Calculated properties

At the MACE-MPA-0 (machine-learned potential) level, YZr2Al4 [I4/mmm] shows a mean atomic volume of 20.2 A^3/atom.

At the MEAM (force field) level, Ti7Ni6 [R-3m] (-0.75% equibiaxial strain in (0001)) shows a mean atomic volume of 13.6 A^3/atom.

At the MACE-MPA-0 (machine-learned potential) level, Sc2FeAlC [P4/mmm] (3 GPa) shows a mean atomic volume of 14.6 A^3/atom.

At the BEEF-vdW level, cubic perovskite lanthanum gallate shows a mean atomic volume of 12.1 A^3/atom. In experiments on LaGaO3 (Pnma), the volume is 11.78 Å³/atom (diffraction).

At the HSE06 hybrid DFT level, cubic calcium zirconium oxide shows a mean atomic volume of 13.8 A^3/atom. Experiment gives it a volume of 12.99 Å³/atom (diffraction).

At the HSE06+D3 level, C14H8Fe2N6O4S4 [P-1] (at 2 GPa) shows a mean atomic volume of 11.6 A^3/atom. Experiment gives C14H8Fe2N6O4S4 (P-1) at ambient pressure a volume of 12.81 Å³/atom (273 K, diffraction).

According to HSE06 hybrid DFT, SnMg5Se4Te2 [P3m1] has a mean atomic volume of 30.4 A^3/atom.

According to DFT-LDA, MoSiC2 [P-4m2] (2.5 GPa) has a mean atomic volume of 11.3 A^3/atom.

At the GGA-PBEsol level, VPt3Zn2 [P4/mmm] (+1.6% equibiaxial strain in (001)) shows a mean atomic volume of 14.1 A^3/atom.

According to DFT-LDA, Li2Al2SeTe3 [C2] has a mean atomic volume of 27.0 A^3/atom.

At the SevenNet-l3i5 (machine-learned potential) level, rock-salt YN [Fm-3m] shows a mean atomic volume of 14.9 A^3/atom. Measurements on YN (Fm-3m) find a volume of 14.50 Å³/atom (diffraction).

According to PET-OMat-S (machine-learned potential), Al6PSb5 [Pmmm] (3 GPa) has a mean atomic volume of 20.4 A^3/atom.